Computed values

Mg2PtPd3 (Cmmm) was studied in v2-sregTM, where its density of states within about 0.2 eV of the Fermi level equals 0.450 states/eV per atom.
Within vdW-DF-C09, a neutral V_Ti center in TiCuAl (I4mm, no. 107) (27-atom cell) is found to have a density of states within about 0.4 eV of the Fermi level of 0.733 states/eV per atom.
La4H3F9 (Cm) was studied in DFT (r2SCAN), where its formation energy equals -3.51 eV/atom.
Cs3RbNa2As2 (P3m1) was studied in WC (remark: doubtful: it includes the strain energy of another functional's geometry), where its formation energy equals -0.34 eV/atom.
Within vdW-DF3-opt1, the BaPd₂Ge (112̄0) surface (P6₃/mmc, no. 194) (6.6 Å film) is found to have a work function of 3.32 eV.
An As_Te center (site 1 of 3) in Cd₂Hg₂STe₃ (Cm, no. 8) (8.33% As) was studied in optPBE-vdW, where its computed gap between filled and empty levels equals 0.000 eV.
the Sr₂Pd (001) surface (Pnma, no. 62) (19.3 Å film) was studied in optPBE-vdW, where its work function equals 2.77 eV.
the scheelite-type ErVO₄ (001) surface (5.5 Å film) was studied in PET-OMat-S (machine-learned potential), where its surface energy equals 0.62 J/m2.
A Zn_As center in Ba₂Au₂SnAs (P6̄m2, no. 187) (1 in 4) was studied in DFT (LDA) (remark: doubtful: it includes the strain energy of another functional's geometry), where its substitution energy equals 1.40 eV.
A neutral V_S center (next to 3 In and 1 Mg) in Mg₂TiIn₃S₈ (R3̄m, no. 166) (28-atom cell) was studied in HSEsol, where its computed gap between filled and empty levels equals 1.453 eV, its net spin moment of the cell equals 2 μB and its largest spin moment on one atom equals 0.858 μB.
BiGaO₂S (P4mm, no. 99) was studied in hybrid DFT (HSE06), where its computed widest gap near the Fermi level equals 2.426 eV and its computed gap between filled and empty levels equals 2.426 eV.
Within DFT-PBEsol, Ga substituting for Co in CoB2O4 (C2/c) (25% Ga) (remark: not the ground state) is found to have a net spin moment of the cell of 8 μB and a largest spin moment on one atom of 2.416 μB.
Ti₅GaSb₂ (I4/mcm, no. 140) was studied in BEEF-vdW, where its density of states within about 0.4 eV of the Fermi level equals 0.935 states/eV per atom.
A free-standing 2D crystal of TaGaOCl₄ (C2, no. 5) (2 layers) was studied in DFT-PBEsol, where its mean electron effective mass equals 0.66 m_e.
the SrCuAs (112̄0) surface (P6̄m2, no. 187) (4.2 Å film) was studied in vdW-DF2 (remark: doubtful: it includes the strain energy of another functional's geometry), where its surface energy equals 0.72 J/m2.
When undoped GaTaO4 (P2/c) is measured, the band gap is 4.61 eV (powder, diffuse reflectance). A neutral Ta_Ga center in GaTaO₄ (Pnc2, no. 30) (24-atom cell) was studied in DD-RSH-CAM, where its computed widest gap near the Fermi level equals 3.693 eV and its computed gap between filled and empty levels equals 2.279 eV.
Within hybrid DFT (HSE06), the Ta₂W₃Mo₄ (112̄0) surface (P3̄m1, no. 164) (8.9 Å film) is found to have a work function of 4.64 eV.
Within DFT (r2SCAN), a neutral V_Pt center (site 3 of 3) in Y₂Pt₄NiAl₃ (P4̄m2, no. 115) (30-atom cell) is found to have a mean outward shift of the defect site's first shell of neighbours of -0.284 Å and a largest shift of a host atom of 0.658 Å.
A Bi_Ge center in chalcopyrite CdGeAs₂ (1 in 10) was studied in rev-vdW-DF2, where its substitution energy equals 1.10 eV.
Within DFT (r2SCAN), the AgAt (110) surface (F4̄3m, no. 216) (11.7 Å film) (remark: doubtful: the cells may differ in a second way, such as a distortion that only some of them made, so their differences needn't come from the stated change) is found to have an electron affinity of 4.52 eV.
Within hybrid DFT (HSE06), a neutral V_Ir center (13-fold site) in CrIr₂ (P6̄2m, no. 189) (27-atom cell) is found to have a density of states within about 0.4 eV of the Fermi level of 0.678 states/eV per atom.
Within DFT (r2SCAN), the Ti₆C₅ (110) surface (C2/m, no. 12) (8.7 Å film) is found to have a surface energy of 2.90 J/m2.
Within HSEsol, a neutral V_Ni center in Ca₃Ni₄Sn₄ (I4̄3m, no. 217) (33-atom cell) is found to have a density of states within about 0.4 eV of the Fermi level of 0.472 states/eV per atom.
Within hybrid DFT (HSE06), Fe₃S₈ (R3̄, no. 148) is found to have a largest spin moment on one atom of 0.562 μB.
the GeTe₂ (110) surface (I4̄2d, no. 122) (16.4 Å film) was studied in DFT (r2SCAN), where its electron affinity equals 4.92 eV.
Within SevenNet-l3i5 (machine-learned potential), Zn substituting for Nb in L12 NbRu3 (Pm-3m) (1 in 8) is found to have a substitution energy of 0.72 eV.
Within BLYP, the TaAsTe (001) surface (Immm, no. 71) (19.3 Å film) is found to have a computed band gap of 0.00 eV.
Within DFT (r2SCAN), the (110) surface of Sc2PdAg (Fm-3m) (9.4 Å film) is found to have a mean distance to the nearest neighbour of 2.758 Å, a distance between the film's outermost nuclei of 7.144 Å and a shortest distance between two atoms of 2.675 Å.
SrW₂O₆ (C2/m, no. 12) was studied in DFT-PBEsol (remark: without LO-TO splitting), where its highest zone-center phonon frequency equals 763 cm-1.
the LuZn₂ (110) surface (Imma, no. 74) (3.7 Å film) was studied in DFT-PBEsol, where its work function equals 3.61 eV.
Within DFT-PBEsol, a (10-10) film of Hf2Mn3Fe (about 12 Å thick (on the ordered crystal's own axes), with Ti for the outermost Mn) is found to have a mean distance to the nearest neighbour of 2.500 Å, a height between the outermost atoms of 11.25 Å and a distance from a replaced site to the nearest atom of the rest of the film of 2.452 Å.
Within DFT (r2SCAN), the Ta₃Nb₂VC₆ (010) surface (C2/m, no. 12) (9.3 Å film) is found to have a density of states within about 0.2 eV of the Fermi level of 0.378 states/eV per atom.